Calculated properties

At the DFT (PBE) level, W₂MoO₉ (space group #65) (remark: doubtful: the gap is so narrow that the bands may be inverted) shows an orientationally averaged effective hole mass (harmonic average) of 1.924 m_e. According to r2SCAN meta-GGA, B₃V₃N₈ (space group #174) has a cell volume per atom of 9.7 Å^3/atom. According to HSE06@PBE, GeSi₅N₈ (space group #6) (biaxially strained by -1.6% in the (010) plane) has a calculated minimum direct band gap of 5.794 eV. At the BLYP level, a two-dimensional (2D) nanosheet of TiSSe (strained +2.4% along both in-plane axes) (remark: doubtful) shows an ionization energy of 5.24 eV. According to DFT-LDA, VMo3N4 (space group P-3m1) has a cell volume per atom of 9.4 Å^3/atom. According to GFN1-xTB (tight binding), SiGe (space group #187) (uniaxial [11-20] strain of -2%) (remark: doubtful: the gap is so narrow that the bands may be crossed or inverted) has a calculated minimum direct band gap of 1.112 eV. At the DFT-LDA level, VMoSe₄ (space group #187) shows a net magnetization of 0.13 μB per atom. At the DFT (PBE) level, B2 RuAl (space group Pm-3m) (remark: without LO-TO splitting) shows a highest optical phonon frequency at Γ of 309 1/cm. At the WC level, CuBiTe₂ (space group #166) shows a N(E) within ~0.2 eV of EF of 0.324 states/eV per atom and a ⟨vF⟩ of 6.573 10⁵ m/s. According to DFT (PBEsol), AgHgAsS3 (space group Cc) (-3% biaxial strain in the (001) plane) has a cell volume per atom of 21.0 Å^3/atom. When unstrained AgHgAsS3 (Cc) is measured, the volume is 21.86 Å³/atom (diffraction). At the rev-vdW-DF2 level, Y₃Ga₈ (space group #71) (cell parameters taken from Ca₃Ga₈) shows a N(E) within ~0.4 eV of EF of 0.321 states/eV per atom. At the DFT (PBEsol) level, Mg₂Zn₃O₅ (space group #119) (uniaxial ε_[001] = +1.5%, ε⊥ = 0) shows a mean nearest-neighbor separation of 1.982 Å, a minimum first-shell distance around Zn of 1.984 Å and a longest Zn–X distance (X = first-shell neighbor) of 1.989 Å.